Simulation summary

With r²SCAN, we obtain for Tl₂CuCdScTe₄ (space group Cm, No. 8) a net magnetic moment μ of 0.00 Bohr magnetons per atom.
Calculations on Ca₂As₂O₇ (space group Imma, No. 74) with HSE06 yield a calculated energy gap of 3.12 eV.
As measured, Li3TaO4 (alloy, Fm-3m) has a smallest direct gap of 4.95 eV (diffuse reflectance). Calculations on Li₃TaO₄ (space group C2/m, No. 12) with PBEsol yield a calculated direct gap Eg^dir of 4.44 eV.
Calculations on W7O18(PO4)2 (space group P321) with r2SCAN+U yield an incompressibility of 43 GPa.
Calculations on BSe (space group R3m, No. 160) with HSE06+D3 yield a calculated direct gap Eg^dir of 3.87 eV, a D_calc of 4.82 g cm⁻³ and a formation energy with respect to competing phases of 27 meV atom⁻¹.
With HSE06, we obtain for Lu₂ZrS₅ (space group C2/c, No. 15) a calculated energy gap of 2.24 eV.
In the lab, ZnTa2O6 (Pbcn) shows a band gap of 4.36 eV. With HSE06, we obtain for orthorhombic ZnTa₂O₆ a calculated direct gap Eg^dir of 4.78 eV, a D_calc of 8.50 g cm⁻³ and a formation energy with respect to competing phases of -5 meV atom⁻¹.
In the lab, BiFeO3 (R3c) shows a size of the birefringence of 0.34 (at 550 nm, optically negative, 297 K, retardation measured on an oblique cut). In the lab, BiFeO3 (R3c) shows a refractive index of 3.22 (at 600 nm, 298 K, polycrystalline film, graded-index model, spectroscopic ellipsometry). Calculations on rhombohedral BiFeO3 (space group R3c) with HSE06, on the structure from r2SCAN+U, of the electrons alone, at long wavelengths yield a birefringence magnitude of 0.123 and a real part of the refractive index of 2.513.